| compound | space group | experimental value | theory | remark | result |
|---|---|---|---|---|---|
| Sc$_{4}$C$_{2}$BiP | P-6m2 | - | r2SCAN meta-GGA | - | Im ε$_{inter}$ at ħω = 0.5 eV 24; Im ε$_{inter}$ at ħω = 0.75 eV 17; Im ε$_{inter}$ at ħω = 1 eV 12; Im ε$_{inter}$ at ħω = 1.25 eV 7.5; Im ε$_{inter}$ at ħω = 1.5 eV 7.1; Im ε$_{inter}$ at ħω = 2 eV 12 |
| AgCd$_{2}$InS$_{4}$ | Cm | - | r2SCAN+rVV10 | - | C44 13.6 GPa; C55 15.8 GPa; C66 12.8 GPa; C15 7.4 GPa; C25 -0.3 GPa; C35 1.4 GPa |
| VMn$_{5}$Si$_{2}$ | R-3m | - | r2SCAN + spin-orbit coupling | - | orbital contribution to the V magnetic moment with spins oriented along the c axis -0.006 μB; vanadium orbital moment m$_{orb}$ for S ∥ a -0.007 μB |
| PmTiSbO$_{6}$ | P-31c | - | r2SCAN shifted to the HSE06 gap | - | zero-frequency electronic refractive index 1.99; clamped-ion dielectric permittivity ε(∞) 3.97; 589 nm refractive index 2.04; Δn (long-wavelength limit) 0.078; birefringence Δn at 589 nm 0.085; Abbe number (ν$_{d}$) 31 |
| AgTi2HfN | P4/mmm | - | r2SCAN meta-GGA | - | electron occupation of the 5d subshell per hafnium atom 3.0; E$_{F}$-referenced center of mass of the occupied Hf 5d partial DOS -2.41 eV; electron occupation of the 3d subshell per titanium atom 2.8; E$_{F}$-referenced center of mass of the occupied Ti 3d partial DOS -1.76 eV; electron occupation of the 4d subshell per silver atom 9.6; E$_{F}$-referenced center of mass of the occupied Ag 4d partial DOS -5.24 eV |
| GeIrS$_{3}$ | P2$_{1}$/m | - | r2SCAN+rVV10 | - | DOS at E$_{F}$ with SOC 0.25 per eV per atom |
| La2PdZn3Al4 | P-4m2 | - | r2SCAN meta-GGA | metallic, and in good metals electrons carry most of the heat | ratio of bulk to shear moduli (K/G) 1.85; longitudinal sound velocity v$_{L}$ 4.98 km/s; transverse wave speed c$_{T}$ 2.79 km/s; mean sound speed 3.11 km/s; Θ$_{D}$ 341 K; κ$_{L}$,min 0.80 W/m·K |
| Sc2Hf3TiN6 | C2/m | - | r2SCAN meta-GGA | - | DOS at E$_{F}$ with SOC 0.27 per eV per atom; cohesive energy with SOC 6.98 eV atom⁻¹ |
| Zr$_{2}$Rh$_{2}$In$_{3}$ | C2/m | - | r2SCAN meta-GGA | - | bulk modulus B$_{0}$ 110 GPa |
| ZrPd$_{2}$ | I4/mmm | - | r2SCAN meta-GGA | - | Im ε$_{inter}$ at ħω = 0.5 eV 29; Im ε$_{inter}$ at ħω = 0.75 eV 34; Im ε$_{inter}$ at ħω = 1 eV 29; Im ε$_{inter}$ at ħω = 1.25 eV 13; Im ε$_{inter}$ at ħω = 1.5 eV 8.3; Im ε$_{inter}$ at ħω = 2 eV 9.5 |
| BaAgCuBr$_{5}$ | C2/c | - | r2SCAN+U+rVV10 | - | zz component of the Ag electric-field-gradient tensor in its principal axis system 1.70 ×10²¹ V/m²; asymmetry parameter of the electric field gradient at Ag 0.97; zz component of the Ba electric-field-gradient tensor in its principal axis system 8.33 ×10²¹ V/m²; asymmetry parameter of the electric field gradient at Ba 0.09; Ba quadrupolar coupling magnitude 47.5 MHz; max. NQR freq. (Ba) 23.8 MHz |
| YMgAuZn | F-43m | - | r2SCAN meta-GGA | - | ε′(633 nm) -4.9; imaginary part of the dielectric function at 633 nm 9.8 |
| Rh$_{2}$AuIn | Fm-3m | - | r2SCAN meta-GGA | - | unscreened free-carrier plasma energy ħω_p 5.13 eV; localised surface plasmon Q factor (−ε$_{1}$/ε$_{2}$) for 633 nm light 0.24; α$_{s}$ (opaque sample) 39 %; visible light transmittance of a 10 nm film 26 %; average interband dielectric loss factor ε″ over the 800–2500 nm band 31 |
| Hg$_{2}$TeBr$_{3}$ | P2$_{1}$/c | band gap = 2.03 eV (optical absorption edge) | HSE06 hybrid DFT | - | calculated VBM–CBM gap 2.68 eV |
| Zr6Co2Zn | Immm | - | r2SCAN meta-GGA | - | worst-axis ρ$_{0λ}$ 33.7 ×10⁻¹⁶ Ω m²; spin polarization of the current -2 % |
| Ba$_{2}$Ag$_{4}$GeSb$_{3}$ | P-4m2 | - | r2SCAN+rVV10 | - | electron occupation of the 5p subshell per barium atom 6.0; E$_{F}$-referenced center of mass of the occupied Ba 5p partial DOS -13.60 eV; electron occupation of the 4d subshell per silver atom 9.8; E$_{F}$-referenced center of mass of the occupied Ag 4d partial DOS -4.94 eV; electron occupation of the 4s subshell per germanium atom 1.8; E$_{F}$-referenced center of mass of the occupied Ge 4s partial DOS -7.88 eV |